1. SrI2 (Pbca): r²SCAN volume per atom 42.7 Å³ per atom; vs experiment: volume 41.45 Å³/atom (diffraction)
2. LaNiIn2 (Cmcm): r²SCAN volume per atom 22.7 Å³ per atom
3. Fe₂Ni₂SiP (P2₁/m, #11): r²SCAN density 7.04 g/cm3, energy above the lowest-energy combination of other phases 148 meV/atom, E_coh 4.73 eV per atom, total density of states (TDOS) at E_F 0.54 per eV per atom
4. Sr2RuO3Cl (P4/nmm): r2SCAN+rVV10 (remark: the magnetic order is undecided) magnetic moment per atom 0.14 μ_B/atom
5. Re₃S₃I₂Cl (P1̄, #2): PBE density 5.25 g/cm3, energy above the lowest-energy combination of other phases -41 meV/atom, E_coh 4.60 eV per atom
6. zinc germanium phosphide (Pmc2₁, #26): HSE06 calculated energy band gap 1.05 eV; vs experiment: ZnGeP2 (chalcopyrite, I-42d): band gap 2.2 eV (298 K)
7. RbCuZrSe3 (Cmcm): r²SCAN magnetic moment per atom 0.00 μ_B/atom
8. Co₂MnCrO₆(OH)₂ (P1, #1): r²SCAN site magnetic moment (max.) 2.43 μB, saturation magnetisation μ_0M_s 0.00 T, energy advantage of parallel spin alignment over the best alternative arrangement -4 meV per magnetic atom
9. barium thorate (Pnma, #62), temperature: 1600: PET-MAD, by heating in classical dynamics T_s (first symmetry-changing transition of the MD-averaged structure, universal ML potential) 650 K
10. C14 ScRu₂: r²SCAN volume per atom 16.1 Å³ per atom
11. PbSn₂BrF₅ (P4mm, #99): r2SCAN+rVV10 magnetic moment per atom 0.00 μ_B/atom
12. Eu₃SbN (Pm3̄m, #221): r²SCAN bulk modulus B_0 58 GPa